Simulation summary

[r2SCAN+rVV10] orthorhombic RuB2 (space group #59), (100) surface plane, 7.1 Å film: work function Φ = 4.9 eV
[GGA-PBE] monoclinic TiMoAl6 (space group #12), (010) surface plane, 5.7 Å film: work function Φ = 4.4 eV
[GGA-PBE] Nb, (110) surface plane, 11.7 Å film: work function Φ = 4.5 eV; vs experiment: work function 4.33 eV ((110) face, photoelectric)
[GGA-PBE] trigonal Si3CGe2 (space group #156), (11-20) surface plane, 5.5 Å film: work function Φ = 4.8 eV
[r²SCAN] TiFe, film, in (110) orientation,, about 8 Å thick, with Os for the outermost Fe: work function Φ = 4.9 eV
[GGA-PBE] rhombohedral TiMoC2 (space group #166), (10-10) surface plane, 4.4 Å film: work function Φ = 4.3 eV
[GGA-PBE] cubic MoNiSi (space group #216), (110) surface plane, 9.9 Å film: work function Φ = 4.8 eV
[GGA-PBEsol] BaCu2As2, film, in (101) orientation,, about 8 Å thick (on the ordered crystal's own axes), with P for the outermost As: work function Φ = 4.4 eV
[GGA-PBE] orthorhombic LaTiGe2 (space group #63), (001) surface plane, 6.2 Å film: work function Φ = 3.3 eV
[PW91] Sb, film, in (11-20) orientation,, about 9 Å thick, with Bi for the outermost Sb: work function Φ = 3.9 eV
[GGA-PBEsol] HfZr3 (space group P63/mmc), (0001) surface, 7.6 Å film: work function Φ = 4.4 eV
[optB88-vdW] hexagonal MgYAg (space group #189), (10-10) surface plane, 19.6 Å film: work function Φ = 2.7 eV
[LDA] tetragonal PtNi2 (space group #139), (100) surface plane, 5.3 Å film: work function Φ = 5.5 eV
[LDA] alpha-Bi, (11-20) surface plane, 9.2 Å film: work function Φ = 4.1 eV; vs experiment: Bi (rhombohedral, R-3m): work function 4.34 eV
[GGA-PBEsol] orthorhombic TiPtCuAl3 (space group #38), (010) surface plane, 7.4 Å film: work function Φ = 4.2 eV
[GGA-PBE] trigonal Te (space group #152), (10-11) surface plane, 18.9 Å film (remark: doubtful: the cells may differ in a second way, such as a distortion that only some of them made, so their differences needn't come from the stated change): work function Φ = 4.7 eV; vs experiment: Te (P3121): work function 4.7 eV (contact potential)
[GGA-PBE] monoclinic ordered Hf0.5Ti0.5Si (space group #11), (010) surface plane, 7.4 Å film: work function Φ = 3.7 eV
[GGA-PBE] hexagonal Co2PBr (space group #187), (11-20) surface plane, 6.5 Å film: work function Φ = 5.2 eV
[GGA-PBE] trigonal AuCuGe2 (space group #164), (10-10) surface plane, 10.3 Å film: work function Φ = 4.5 eV
[LDA] rock-salt HfN, (110) surface plane, 9.5 Å film: work function Φ = 3.7 eV; vs experiment: HfN (Fm-3m): work function 3.7 eV
[r²SCAN] monoclinic Zr3Ti2VC6 (space group #12), (010) surface plane, 14.3 Å film: work function Φ = 3.2 eV
[GGA-PBE] B2 NiAl (space group #221), (110) surface plane, 8.2 Å film: work function Φ = 4.7 eV; vs experiment: work function 4.81 eV (CsCl structure (B2), (110) face, photoemission low-energy cutoff)
[LDA] monoclinic PdNb2S6 (space group #12), atomically thin sheet, 2 layers: work function Φ = 5.9 eV
[r²SCAN] TiMo (space group Cmmm), (100) surface, 6.3 Å film: work function Φ = 3.6 eV